DFT results

rhombohedral CuAlOS (R3m, No. 160) | optB88-vdW | density of states within about 0.2 eV of the Fermi level 0.101 states/eV per atom
orthorhombic ZrW₂TiSi₄ (Pmm2, No. 25), at a pressure of 4 GPa | DFT-LDA | volume 15 Å³ per atom
orthorhombic silicon(IV) oxide (SiO₂) (Ima2, No. 46), ε_biax = +1.5% in the (100) plane | GGA-PBEsol (remark: doubtful) | hole mass (harmonic mean over directions) 3.932 m_e
monoclinic Pd₃IrPt₂Ge₃ (Pm, No. 6), ε_biax = -1.5% in the (010) plane | r2SCAN meta-GGA | volume 15 Å³ per atom
bct elemental tin (I4/mmm, No. 139), relaxed from Immm | GGA-PBEsol | volume 26 Å³ per atom [observed: volume 29.51 Å³/atom (diffraction)]
rhombohedral HfGeSi₄N₈ (R3m, No. 160) | GFN1-xTB (tight binding) | elastic constant C13 115.4 GPa | elastic constant C33 373.9 GPa | elastic constant C44 132.1 GPa
Ba2AgAuBi2 (P-6m2), -2% uniaxial strain along [0001] | B3LYP | computed band gap 0.0 eV
trigonal CdMgTe₂ (P3m1, No. 156), at a pressure of 1.5 GPa | GGA-PBEsol | mean electron effective mass 0.12 electron masses
hexagonal Ga₂ZnSnO₆ (P6̄m2, No. 187) | MACE-MPA-0 (machine-learned potential) | lowest optical phonon at the zone centre (negative if imaginary) -48.98 cm⁻¹
PbSnI₆, 2D form | GGA-PBEsol | electron affinity 5.3 eV
orthorhombic IrSnO₄ (Cmmm, No. 65), ε_biax = +2% in the (100) plane | GGA-PBE | computed band gap 0.0 eV
Ti3Ta2Rh4Cu (P4mm) | DFT-LDA | computed band gap 0.0 eV
AlB5As6 (P-6m2) | SevenNet-l3i5+D3(BJ) (machine-learned potential) | lowest optical phonon at the zone centre (negative if imaginary) -367.3 cm⁻¹
rhombohedral CdNiSeTe (R3m, No. 160) | GGA-PBE | computed band gap 0.0 eV
orthorhombic Ga₂SiO₅ (Pnnm, No. 58), ε_biax = -0.5% in the (010) plane | HSE06@PBE | computed smallest direct gap 5.027 eV
HfTaCSi (R3m) | r2SCAN meta-GGA | formation energy -0.6 eV per atom
tetragonal bismuth antimonate (BiSbO₄) (P4̄m2, No. 115) | DFT-LDA | volume 12 Å³ per atom [observed: BiSbO4 (C2/c): volume 12.86 Å³/atom (293 K, diffraction)]
In2BAlN4 (I-4), +2% biaxial strain in the (001) plane | r2SCAN meta-GGA | volume 11 Å³ per atom
tetragonal RbCuMgF₄ (P4/mmm, No. 123) | GGA-PBEsol | density 3.676 g/cm³ | mean distance to the nearest neighbour 2.153 Å | lattice constant a 4.092 Å | lattice constant c 6.727 Å | mean distance from the Cu site to its 4 nearest neighbours 2.046 Å
tetragonal zirconium orthogermanate (ZrGeO₄) (I4₁/a, No. 88) | GGA-PBE | formation energy -2.5 eV per atom
CaCuP (P63/mmc), -3% uniaxial strain along [0001] | r2SCAN meta-GGA | lattice constant a 4.031 Å | lattice constant c 7.655 Å | density 4.150 g/cm³ | mean distance to the nearest neighbour 2.556 Å | shortest distance from Ca to its first shell of neighbours 3.013 Å | longest distance from Ca to its first shell of neighbours 3.013 Å [observed: unstrained CaCuP (P63/mmc): a = 4.055 Å (X-ray diffraction)]
tetragonal LuNbN₂F₂ (P4̄m2, No. 115) | PET-MAD-S 1.6 (machine-learned potential) (remark: without LO-TO splitting) | highest zone-center phonon frequency 597 cm⁻¹
Pb2CoZnS4 (P4/mmm) | GGA-PBEsol | lattice constant a 4.432 Å | lattice constant c 9.809 Å | density 5.747 g/cm³ | mean distance to the nearest neighbour 2.363 Å
hexagonal lanthanum sesquioxide (P3̄m1, No. 164), ε_biax = -3% in the (0001) plane | GGA-PBEsol (remark: without LO-TO splitting) | highest zone-center phonon frequency 446 cm⁻¹ [observed: unstrained La2O3 (P-3m1): highest zone-centre phonon 408 cm⁻¹ (single crystal, Raman spectroscopy)]